Calculated properties

| Formula | Symmetry | Functional | Remark | Result | observed |
|---|---|---|---|---|---|
| CaC2-I | I4/mmm | DFT (r2SCAN) | - | a-axis length 3.872 Å; c-axis length 6.406 Å; density 2.216 g/cc; mean nearest-neighbour distance 1.695 Å | a = 3.87, c = 6.37 Å (C11 tetragonal), density 2.222 g/cm³ (given as relative density) |
| PtGe | P63/mmc | DFT (r2SCAN) | - | electronic DOS in a window of about ±0.2 eV centered on the Fermi energy 0.408 states/eV per atom; mean Fermi velocity ⟨vF⟩ 8.357 10⁵ m/s | - |
| rock-salt sodium bromide | Fm-3m | DFT (PBEsol) | - | GH 12.62 GPa; Young's modulus (Voigt–Reuss–Hill average) 31.90 GPa; C11 48.32 GPa; C12 9.67 GPa; C44 9.42 GPa; Voigt-Reuss-Hill Poisson ratio ν_VRH 0.264 | shear modulus 11.4 GPa, Young's modulus 28 GPa (cubic, polycrystal, 293 K), C11 40.1 GPa (295 K), C12 10.01 GPa (300 K), C44 9.9 GPa (NaCl structure, single crystal, 298 K, adiabatic, ultrasonic), Poisson's ratio 0.26 (cubic, polycrystal, 293 K) |
| orthorhombic B2 N1 P1 | Pmc21 | DFT (PBEsol) | doubtful | average ε∞ 9.824; κl,avg (300 K) 149.1 W/(m K); average κL at 300 K (isotopically pure) 159.3 W/(m K); zero-frequency electronic refractive index (directional average) 3.134 | - |